| Formula | Symmetry | System | lab value | Theory | Remark | Result |
|---|---|---|---|---|---|---|
| trigonal Mo$_{2}$Nb$_{2}$S$_{5}$Se$_{3}$ | P3m1 | - | - | PBE+D3(BJ) | - | cell volume per atom 18.9 Å³/atom |
| half-Heusler PtMgSb | - | - | - | SevenNet-0 (machine-learned potential) | without LO-TO splitting | top zone-centre optical mode 210 cm^-1 |
| tetragonal HgCdTe$_{2}$ | P-4m2 | - | - | MACE-MPA-0 (machine-learned potential) | without LO-TO splitting | top zone-centre optical mode 127 cm^-1 |
| TaNb2C3 | P-3m1 | - | - | DFT (PBE) | - | cell volume per atom 11.2 Å³/atom |
| trigonal GeSiCSn | P3m1 | - | - | DFT (PBE) | - | formation energy per atom 0.45 eV/atom |
| orthorhombic TiHf$_{2}$ZrS$_{8}$ | C222 | - | - | DFT (PBE) | - | calculated smallest valence-to-conduction band gap at the same k-point 0.166 eV |
| monoclinic BiSb$_{3}$Te$_{6}$ | Cm | (100) plane strained biaxially by +1% | - | PBE+D3(BJ) | - | ΔE vs. the undeformed cell 0.842 meV per atom; mean in-plane stress σ$_{∥}$ (positive = tensile) 0.416 GPa |
| trigonal K$_{2}$BaS$_{2}$ | P-3m1 | - | - | WC | doubtful | hole eff. mass (directional harmonic avg.) 2.507 mₑ |
| orthorhombic ZrAg$_{2}$SrSe$_{4}$ | Cmm2 | - | - | AM05 | - | calculated band gap 0.76 eV |
| orthorhombic Si$_{2}$GeO$_{6}$ | C222 | - | - | DFT (PBE) | - | electron band mass 0.54 mₑ |
| SiC3 | Imm2 | - | - | GLLB-SC | - | calculated band gap 1.05 eV |
| Mn$_2$O$_8$SSe | Amm2 | - | - | DFT (PBEsol) | - | theoretical density 3.861 g/cc; average nearest-neighbour interatomic distance 1.656 angstrom; lattice parameter along the a axis 6.748 angstrom; cell length b 5.442 angstrom; unit-cell edge length c 8.173 angstrom; average nearest-neighbor distance at the 6-coordinate Mn site 2.170 angstrom |
| orthorhombic H$_{2}$Mg$_{2}$SiO$_{5}$ | Imm2 | (001) plane strained biaxially by +2% | - | DFT (PBEsol) | doubtful | hole eff. mass (directional harmonic avg.) 6.206 mₑ |
| trigonal ZnCdMg$_{2}$O$_{4}$ | P3m1 | P3m1 atomic arrangement with 40% mixed pairs | - | r2SCAN meta-GGA | - | lattice parameter along the a axis 3.321 angstrom; unit-cell edge length c 10.80 angstrom; theoretical density 4.674 g/cc; average nearest-neighbour interatomic distance 1.989 angstrom |
| rock-salt ZnTe | Fm-3m | - | ZnTe (F-43m): shear modulus 23.4 GPa; ZnTe (zincblende, F-43m): Young's modulus 64 GPa (isotropic polycrystal average) | DFT (PBE) | - | electronic DOS in a window of about ±0.2 eV centered on the Fermi energy 0.509 states/eV per atom; average electron speed at the Fermi level 6.168 10⁵ m/s; arithmetic mean of the Voigt and Reuss shear moduli 20.62 GPa; Young's modulus E in the Hill approximation 55.03 GPa; elastic stiffness constant C$_{11}$ 91.27 GPa; elastic stiffness constant C$_{12}$ 37.29 GPa |
| NaLiNbSe2 | P3m1 | - | - | PBE+D3(BJ) | - | formation energy per atom -0.70 eV/atom |
| cubic Bi$_{2}$K | Fd-3m | - | a = 9.501 Å (synchrotron powder XRD) | DFT (PBEsol) | - | theoretical density 7.194 g/cc; average nearest-neighbour interatomic distance 3.533 angstrom; lattice parameter along the a axis 9.450 angstrom; average nearest-neighbor distance at the 16-coordinate K site 3.961 angstrom |
| orthorhombic NbTaTi$_{2}$Si$_{2}$Ge$_{2}$ | Pmm2 | - | - | BLYP | - | DOS(E$_{F}$) 0.491 states/eV per atom |
| trigonal LiSbSe$_{2}$ | P3m1 | - | - | HSE06+D3(BJ) | - | calculated smallest valence-to-conduction band gap at the same k-point 0.649 eV |
| hexagonal Al$_{9}$Pt$_{2}$Ca | P6/mmm | (0001) plane strained biaxially by -1% | - | MACE-MPA-0 (machine-learned potential) | - | ΔE vs. the undeformed cell 1.791 meV per atom; mean in-plane stress σ$_{∥}$ (positive = tensile) -1.578 GPa |
| rhombohedral LuLaCO | R3m | +3% [0001] uniaxial strain | - | DFT (PBE) | - | cell volume per atom 17.0 Å³/atom |
| orthorhombic AgW$_{6}$ | Fmmm | (100) plane strained biaxially by +0.8% | - | EAM (force field) | - | ΔE vs. the undeformed cell 2.841 meV per atom; mean in-plane stress σ$_{∥}$ (positive = tensile) 3.471 GPa |
| trigonal Ga$_{3}$InSe$_{3}$S | P3m1 | - | - | PBE+D3(BJ) | - | hole eff. mass (directional harmonic avg.) 0.241 mₑ; arithmetic mean of the Voigt and Reuss shear moduli 18.05 GPa; Young's modulus E in the Hill approximation 45.18 GPa; elastic stiffness constant C$_{11}$ 86.03 GPa; elastic stiffness constant C$_{12}$ 24.44 GPa |
| tetragonal AlNi$_{3}$Pd$_{3}$Fe | P-4m2 | - | - | PET-OMat-S (machine-learned potential) | without LO-TO splitting | top zone-centre optical mode 298 cm^-1 |
| ordered Ba$_{0.5}$Ca$_{0.5}$SnO$_3$ | No. 123 | - | - | SCAN | doubtful | hole eff. mass (directional harmonic avg.) 1.043 mₑ |
| YFeBC | P4mm | - | - | DFT (PBEsol) | - | theoretical density 5.848 g/cc; average nearest-neighbour interatomic distance 1.901 angstrom; lattice parameter along the a axis 3.519 angstrom; unit-cell edge length c 7.684 angstrom; Y-site bond distance averaged over the first neighbor shell 2.670 angstrom |
| orthorhombic PdRb$_{2}$Te$_{2}$ | Immm | (001) plane strained biaxially by +3% | - | DFT-LDA | - | ΔE vs. the undeformed cell 11.57 meV per atom; mean in-plane stress σ$_{∥}$ (positive = tensile) 1.936 GPa |
| rhombohedral AlScLuYO$_{6}$ | R3 | - | - | WC | - | electron band mass 1.95 mₑ |
| rhombohedral BaTiO3 | R3m | - | volume 12.84 Å³/atom (diffraction) | MACE-MPA-0 (machine-learned potential) | - | cell volume per atom 13.5 Å³/atom |
| orthorhombic Ge$_{2}$SSe | Pmn2$_{1}$ | - | - | DFT-LDA | - | hole eff. mass (directional harmonic avg.) 0.309 mₑ |
| ZrWO5 | I4mm | at 10 GPa | - | DFT (PBEsol) | - | lattice parameter along the a axis 5.333 angstrom; theoretical density 4.867 g/cc; average nearest-neighbour interatomic distance 1.835 angstrom; smallest first-neighbour distance of oxygen 1.765 angstrom; maximum distance from O to its first-shell neighbors 1.987 angstrom; volume strain ε$_{V}$ -11.18 % |
| rock-salt TiN | Fm-3m | +1% [111] uniaxial strain | - | DFT-LDA | - | electronic DOS in a window of about ±0.2 eV centered on the Fermi energy 0.425 states/eV per atom; average electron speed at the Fermi level 6.992 10⁵ m/s |